1. tetragonal C8Hf3Si5 (P-4): r2SCAN meta-GGA density 6.532 g/cm³, mean distance to the nearest neighbour 1.952 Å, lattice constant a 4.651 Å, lattice constant c 9.073 Å, mean distance from the Hf site to its 4 nearest neighbours 2.142 Å
2. cubic Ga3N4Sb (P-43m): GFN1-xTB (tight binding) (remark: doubtful: the cell is unstable against strain in DFT) elastic constant C11 134.1 GPa, elastic constant C12 82.78 GPa, elastic constant C44 -45.62 GPa
3. ITeY, atomically thin sheet: r2SCAN meta-GGA (remark: doubtful) ionization potential 6.6 eV
4. tetragonal CoMn2Ni12Pd (I4/mmm): GGA-PBE (remark: doubtful: it includes the strain energy of another functional's geometry) formation energy 0.0 eV per atom
5. trigonal AlAsGa2P2 (P3m1): optB88-vdW mean electron effective mass 0.09 electron masses
6. tetragonal ordered Sc0.8In0.2N (I4/m), biaxially strained by -1% in the (001) plane: GGA-PBEsol calculated smallest direct gap 1.400 eV
7. monoclinic Br8SbV (P2), biaxially strained by -3% in the (010) plane: DFT-LDA energy relative to the unstrained cell 5.336 meV/atom, mean in-plane stress, positive in tension -1.076 GPa
8. orthorhombic ordered In0.25Al0.75As0.75Sb0.25 (Ima2): PBE+D3(BJ) (remark: without LO-TO splitting) highest zone-center phonon frequency 364 cm⁻¹
9. rhombohedral C5Si4Ti (R3m), biaxially strained by -1% in the (0001) plane: GFN1-xTB (tight binding) mean electron effective mass 1.76 electron masses
10. orthorhombic ordered Ta0.5Nb0.5As0.5P0.5 (Imm2), biaxially strained by +1.5% in the (001) plane: r2SCAN meta-GGA calculated band gap 0.0 eV
11. Mn2Co2N (P4/mmm): WC density of states within about 0.2 eV of the Fermi level 1.351 states/eV per atom, spin polarisation near the Fermi level 13.50 %, largest spin moment on one atom 1.712 μB
12. orthorhombic ordered Mg0.5Zn0.5O (Cmmm), biaxially strained by -1.6% in the (001) plane: PBE+D3 lowest optical phonon at the zone centre (negative if imaginary) 15.90 cm⁻¹
13. tetragonal ordered Ca0.5Sr0.5SnO3 (P4/mmm), under 8 GPa: RPBE mean electron effective mass 0.23 electron masses
14. monoclinic ordered Ta1.5Nb0.5O5 (Pm), (001) biaxial strain, ε_∥ = +2%, ε_⊥ = 0: GGA-PBEsol mean distance to the nearest neighbour 1.901 Å, shortest distance from Ta to its first shell of neighbours 1.852 Å, longest distance from Ta to its first shell of neighbours 2.200 Å
15. 4H-SiC (P63mc), at 12 GPa, started as P63mc (form 1): Vashishta (force field) volume 10 Å³ per atom [experiment: SiC (51-layer polytype, R3m) at ambient pressure: volume = 10.34 Å³/atom (diffraction)]
16. HfZr2Nb2O10 (R-3m): r²SCAN+rVV10 (remark: doubtful) density of states within about 0.4 eV of the Fermi level 0.521 states/eV per atom
17. 3R-NbS2 (R3m): GFN1-xTB (tight binding) (remark: doubtful: it relaxed to a cell whose proportions differ from the given one's by over 8%) density of states within about 0.2 eV of the Fermi level 1.401 states/eV per atom, mean Fermi velocity 1.159 10⁵ m/s
18. monoclinic BH4NaO4 (P21/c), under 1 GPa: PBE+D3(BJ) lattice constant a 6.084 Å, lattice constant b 10.12 Å, lattice constant c 5.863 Å, density 2.036 g/cm³, mean distance to the nearest neighbour 1.168 Å, shortest distance from Na to its first shell of neighbours 2.274 Å [experiment: BH4NaO4 (P21/c): a = 6.143 Å (X-ray diffraction, on the paper's own axes); BH4NaO4 (P-1) at ambient pressure: density = 1.91 g/cm³ (293 K)]
19. tetragonal CuN2TlZr (P-4m2): DFT-LDA volume 17 Å³ per atom
20. cubic ordered Hf0.25Zr0.75C (Pm-3m), uniaxial strain ε = -2% along [111]: GGA-PBEsol calculated band gap 0.0 eV
21. orthorhombic ordered Ba0.5Sr0.5ZrO3 (Amm2), uniaxial strain ε = +0.5% along [001]: SevenNet-l3i5 (machine-learned potential) energy relative to the unstrained cell 0.208 meV/atom, uniaxial stress, positive in tension 0.875 GPa
22. trigonal Ge2InS5Sb (P3m1): r²SCAN+rVV10 lattice constant a 3.796 Å, lattice constant c 31.93 Å, density 4.519 g/cm³, mean distance to the nearest neighbour 2.578 Å
23. BaCaTi2O6 (P4/mmm), +3% biaxial strain in the (001) plane: GGA-PBEsol lattice constant a 4.035 Å, lattice constant c 7.687 Å, density 4.897 g/cm³, mean distance to the nearest neighbour 2.122 Å, shortest distance from Ca to its first shell of neighbours 2.715 Å, longest distance from Ca to its first shell of neighbours 2.853 Å
24. tetragonal Ag2InO5Ta (P4mm), under 15 GPa: PET-OMAD-S (machine-learned potential) volume 13 Å³ per atom
25. orthorhombic B2CoNi3 (Fmm2): r2SCAN meta-GGA net magnetic moment 0.3 μB per atom
26. rhombohedral Ba2NiO6Te (R-3m): PBE+U largest spin moment on one atom 1.770 μB
27. D0a Ni3Ta, uniaxial strain ε = -3.6% along [010]: GGA-PBE volume 12 Å³ per atom [experiment: unstrained Ni3Ta (Pmmn): volume = 12.22 Å³/atom (diffraction)]
28. orthorhombic As2MgO6 (Cmmm): MACE-MPA-0 (machine-learned potential) elastic Debye temperature 664.6 K
29. AlCV2 MAX phase: DFT-LDA (remark: doubtful: it includes the strain energy of another functional's geometry) formation energy -0.6 eV per atom [experiment: formation enthalpy = -188 kJ/mol (give or take 0.037, at 298 K, from a reaction's equilibrium temperature)]
30. hexagonal CuO (P63/mmc), biaxially strained by +1% in the (0001) plane: DFT-LDA (remark: doubtful: it relaxed to a cell whose proportions differ from the given one's by over 8%) volume 11 Å³ per atom [experiment: unstrained CuO (C2/c): volume = 10.13 Å³/atom (diffraction)]
31. WCr2N3 (P-6m2): PET-OMat-S (machine-learned potential) (remark: without LO-TO splitting) highest zone-center phonon frequency 540 cm⁻¹
32. cubic Mg4N4V (P-43m), (001) biaxial strain, ε_∥ = +2.4%, ε_⊥ = 0: DFT-LDA net magnetic moment 0.1 μB per atom